Calculated properties

Calculations on MgPd₇Se₁₆O₄₀ (space group P1̄) with HSE06+D3 yield a calculated electronic band gap of 3.08 eV. Calculations on rubidium hexafluorohafnate (Rb₂HfF₆) (space group P3̄m1) with DD-RSH-CAM with spin-orbit coupling yield a calculated electronic band gap of 13.76 eV. Calculations on Sr₇YbCu₁₆Si₈Se₃₂ (space group C2) with r2SCAN meta-GGA yield a calculated electronic band gap of 0.47 eV. Calculations on Ag₁₆Si₇CS₂₄ (space group P1) with r²SCANh yield a calculated electronic band gap of 2.42 eV. Calculations on ditellurium pentoxide (Te₂O₅) (space group P2₁) with HSE06 with spin-orbit coupling yield a calculated electronic band gap of 3.16 eV. Calculations on Ag₁₆Hg₇TiSn₈Se₃₂ (space group Cm) with HSE06 hybrid DFT yield a calculated electronic band gap of 0.46 eV. With HSE06 hybrid DFT, we obtain for AgRu(SO4)2 (space group C2/m) a calculated electronic band gap of 2.39 eV. Calculations on CaGa(HAsO₄)(AsO₄)·2H₂O (space group P2₁) with HSE06 hybrid DFT yield a calculated electronic band gap of 5.32 eV. With HSE06 hybrid DFT, we obtain for CsCuPdS5 (space group P21/m) a calculated electronic band gap of 2.04 eV. With HSE06 hybrid DFT, we obtain for α-gadolinium pyrosilicate a calculated electronic band gap of 6.41 eV. With HSE06 hybrid DFT, we obtain for CoCN2 (space group P63/mmc) a calculated electronic band gap of 3.20 eV. Calculations on La₂AlCrO₆ (space group P2₁/c) with HSE06 hybrid DFT yield a calculated electronic band gap of 4.43 eV. With HSE06 hybrid DFT, we obtain for Cs₂SnTe₄ (space group Pnma) a calculated electronic band gap of 1.19 eV. With DD-r²SCANH with spin-orbit coupling, we obtain for Ba2Lu2O5 (space group Pbam) a calculated electronic band gap of 5.34 eV. Calculations on Ta₂S (space group P4/nmm) (spin-restricted) with r²SCAN+rVV10 yield a calculated electronic band gap of 0.00 eV. Calculations on Ag16Zn8SbSi7O32 (space group P1) with r²SCANh yield a calculated electronic band gap of 0.00 eV. Calculations on Ba₈Sr₇CaTi₁₆O₄₈ (space group I4mm) with r²SCANh yield a calculated electronic band gap of 3.12 eV. With DD-r²SCANH, we obtain for KHoSe₂ (space group R3̄m) (remark: 4f levels left out) a calculated electronic band gap of 3.37 eV. With an optimally tuned hybrid with spin-orbit coupling, we obtain for magnesium tantalate (MgTa₂O₆) (space group P4₂/mnm) a calculated electronic band gap of 5.07 eV. Experimentally, MgTa2O6 (P42/mnm) has an optical gap of 4.28 eV (at an unstated temperature, from the absorption edge in transmission, on a single crystal). With HSE06 hybrid DFT, we obtain for CoSc₇Br₁₂ (space group R3̄) a calculated electronic band gap of 0.65 eV. With HSE06 hybrid DFT, we obtain for tribarium silicate (Ba₃SiO₅) (space group I4/mcm) a calculated electronic band gap of 4.97 eV. With r2SCAN meta-GGA, we obtain for CuMgF₅ (space group C2/c) a calculated electronic band gap of 1.63 eV. With r2SCAN meta-GGA, we obtain for La₆Mg₂₂Al (space group Fm3̄m) a calculated electronic band gap of 0.00 eV. Calculations on defect chalcopyrite zinc gallium selenide (space group I4̄) with DD-r²SCANH with spin-orbit coupling yield a calculated electronic band gap of 2.78 eV. Experimentally, ZnGa2Se4 (I-4) has a band gap of 2.2 eV (defect chalcopyrite, 298 K, approximate). Calculations on Ca6SnO8 (space group Fm-3m) with HSE06 hybrid DFT yield a calculated electronic band gap of 4.91 eV. With optB86b-vdW, we obtain for NaNb2Te4 (space group P3m1) a calculated electronic band gap of 0.00 eV. Calculations on KCdAs (space group P4/nmm) with HSE06 hybrid DFT yield a calculated electronic band gap of 0.89 eV. With HSE06 hybrid DFT, we obtain for Ba₇GeTa₃₂O₈₈ (space group P312) a calculated electronic band gap of 4.23 eV. With PBE0, we obtain for Cr8Hf7MoF48 (space group I4/mmm) a calculated electronic band gap of 2.20 eV. Calculations on delta′-strontium metasilicate with DD-r²SCANH with spin-orbit coupling yield a calculated electronic band gap of 8.55 eV. Calculations on Ag₂IF·H₂O (space group P2₁) with HSE06 hybrid DFT yield a calculated electronic band gap of 2.26 eV. With r²SCAN+rVV10, we obtain for Ag₂CdSnSe₃S (space group P1) a calculated electronic band gap of 0.55 eV.